First-principles data

## Ga4Al2P5As (Pmm2), -0.5% uniaxial strain along [010]
GGA-PBEsol results
lattice constant a: 3.880 Å
lattice constant b: 3.860 Å
lattice constant c: 16.48 Å
density: 3.785 g/cm³
mean distance to the nearest neighbour: 2.367 Å
shortest distance from Ga to its first shell of neighbours: 2.358 Å

## NbNi$_{3}$ (Pmmn, No. 59)
r2SCAN meta-GGA results
lattice constant a: 4.217 Å
lattice constant b: 5.063 Å
lattice constant c: 4.511 Å
density: 9.277 g/cm³
mean distance to the nearest neighbour: 2.503 Å
shortest distance from Ni to its first shell of neighbours: 2.492 Å
measured: a = 4.26, b = 5.116, c = 4.565 Å (diffraction, on the paper's own axes)

## HfWTi3C5 (R3m), -1.5% biaxial strain in the (0001) plane
GGA-PBE results
lattice constant a: 3.067 Å
lattice constant c: 38.54 Å
density: 8.978 g/cm³
mean distance to the nearest neighbour: 2.175 Å
shortest distance from C to its first shell of neighbours: 2.159 Å
longest distance from C to its first shell of neighbours: 2.277 Å

## AuInCr$_{4}$S$_{8}$ (F-43m, No. 216), NM calculation
GGA-PBEsol results
lattice constant a: 9.827 Å
density: 5.432 g/cm³
mean distance to the nearest neighbour: 2.280 Å

## YMn4Ni5In2 (No. 127)
GGA-PBE results
lattice constant a: 8.343 Å
lattice constant c: 5.152 Å

## ThGa (Pnma, No. 62)
r2SCAN meta-GGA results
lattice constant a: 16.42 Å
lattice constant b: 4.126 Å
lattice constant c: 6.073 Å
density: 9.743 g/cm³
mean distance to the nearest neighbour: 2.875 Å
shortest distance from Th to its first shell of neighbours: 3.124 Å
measured: a = 16.346, b = 4.136, c = 6.053 Å (diffraction, on the paper's own axes)

## Nb4V2C3N3 (P3m1), +2% biaxial strain in the (11-20) plane
GGA-PBEsol results
lattice constant a: 3.099 Å
lattice constant c: 15.20 Å
density: 7.376 g/cm³
mean distance to the nearest neighbour: 2.137 Å
shortest distance from C to its first shell of neighbours: 2.041 Å
longest distance from C to its first shell of neighbours: 2.274 Å

## bcc Mo
GGA-PBEsol results
lattice constant a: 3.132 Å
density: 10.38 g/cm³
mean distance to the nearest neighbour: 2.712 Å
shortest distance from Mo to its first shell of neighbours: 2.712 Å
longest distance from Mo to its first shell of neighbours: 2.712 Å
measured: a = 3.147 Å (powder, 298 K, X-ray diffraction), density 10.2 g/cm³ (cubic)